Calculated properties

1. Ti6SnPb (space group Amm2): BEEF-vdW volume per atom 18.4 Å³ per atom
2. stibnite Sb2S3, +2% uniaxial strain parallel to [001]: HSE06+D3 volume per atom 24.9 Å³ per atom [experiment: unstrained Sb2S3 (Pnma): volume = 24.38 Å³/atom (293 K, diffraction)]
3. RhSn2 (space group I4/mcm): HSE06 volume per atom 19.4 Å³ per atom [experiment: volume = 19.25 Å³/atom (diffraction)]
4. Pd2AgSn (space group P4/mmm): PBEsol volume per atom 16.5 Å³ per atom
5. Mg2Pb2SnS5 (space group R3m), pressurized to 3 GPa: PBEsol volume per atom 21.2 Å³ per atom
6. Ca3As2P (space group P-62m), +1.5% uniaxial strain parallel to [0001]: SevenNet-0 (machine-learned potential) volume per atom 26.3 Å³ per atom
7. PdPt2Cu (space group P4/mmm): HISS volume per atom 14.2 Å³ per atom
8. Ta8Al (space group I4/mmm), biaxially strained by -1% in the (001) plane: r2SCAN+SOC volume per atom 17.7 Å³ per atom
9. Zn4Cd2Te5Se (space group Cm): PET-MAD-S 1.6 (machine-learned potential) volume per atom 29.6 Å³ per atom
10. SnGe5 (space group Imm2): PBEsol volume per atom 24.7 Å³ per atom
11. Cu2SiO4 (space group I-42d), biaxially strained by +0.8% in the (001) plane: r2SCAN volume per atom 11.2 Å³ per atom
12. ZnTe (space group P6_3mc): LDA volume per atom 26.7 Å³ per atom [experiment: ZnTe (F-43m): volume = 28.22 Å³/atom (diffraction)]